First-principles data

Calculations on NaCl-type strontium telluride with BEEF-vdW yield an isotropic shear modulus of 20.0 GPa, an isotropic Young's modulus of 49.3 GPa, an isotropic Poisson's ratio of 0.232, an elastic constant C11 of 71.0 GPa, an elastic constant C12 of 10.5 GPa and an elastic constant C13 of 10.5 GPa. Calculations on B33 ZrNi in Cmcm with r²SCAN+D4 yield a longitudinal speed of sound of 5.15 km/s, a transverse speed of sound of 2.27 km/s and a Debye temperature of 293 K. In the lab, it shows a Debye temperature of 270 K (CrB type). With DFT (r2SCAN), we obtain for α-beryllium hydride a volume of 7.8 Å³ per atom. In the lab, BeH2 (Ibam) shows a volume of 8.09 Å³/atom (diffraction). Calculations on VAlTe2O8 in P21/c with r²SCAN+D3 yield a lattice constant a of 7.878 Å, a lattice constant b of 4.803 Å, a lattice constant c of 17.583 Å and a cell angle β of 113.16 degrees. When VAlTe2O8 (P21/c) is measured, a = 7.935 Å (298 K, X-ray diffraction, on the paper's own axes). With PBE+D3, we obtain for zirconium silicon sulfide (ZrSiS) in P4/nmm a longitudinal speed of sound of 7.32 km/s, a transverse speed of sound of 4.41 km/s and a Debye temperature of 567 K. With revPBE, we obtain for IrEuGe3 in I4mm a volume of 20.5 Å³ per atom. Calculations on B1 lithium chloride with r²SCANh yield a volume of 16.6 Å³ per atom. Experimentally, it has a volume of 17.00 Å³/atom (diffraction). Calculations on NbInCa2O6 in P21/c with RPBE yield a volume of 13.2 Å³ per atom. Experiment gives it a volume of 12.52 Å³/atom (diffraction). Calculations on chalcopyrite copper gallium diselenide in I-42d with vdW-DF3-opt2 yield a volume of 22.2 Å³ per atom. In the lab, CuGaSe2 (I-42d) shows a volume of 21.76 Å³/atom (293 K, diffraction). Calculations on monteponite (cadmium oxide) with LAK yield a longitudinal speed of sound of 5.32 km/s, a transverse speed of sound of 2.68 km/s and a Debye temperature of 375 K. When it is measured, the Debye temperature is 450 K. With B3LYP, we obtain for Ag2MoO4 in Fd-3m (remark: of the electrons alone, at long wavelengths) a refractive index of 2.01 and a birefringence of 0.000. With vdW-DF-cx, we obtain for CsCl-type ammonium chloride in P-43m a bulk modulus of 26 GPa. In the lab, NH4Cl (solid, Pm-3m) shows a bulk modulus of 17.8 GPa (293 K, cubic, from single-crystal elastic constants). Calculations on Ba5B3O9F in Pnma with DFT (PBEsol) yield a formation energy of -2.96 eV per atom. Calculations on calcite-type iron borate with BLYP (remark: without LO-TO splitting) yield a highest zone-center phonon of 1138 cm⁻¹. With DFT (PBE), we obtain for A15 AuTi3 a formation energy of -0.37 eV per atom. With DFT (PBEsol), we obtain for rocksalt europium selenide in Fm-3m a spin moment of Eu of 6.73 μB. Measurements on EuSe (Fm-3m) find an ordered moment of 6.96 μB (NaCl type, for Eu, extrapolated to 0 K).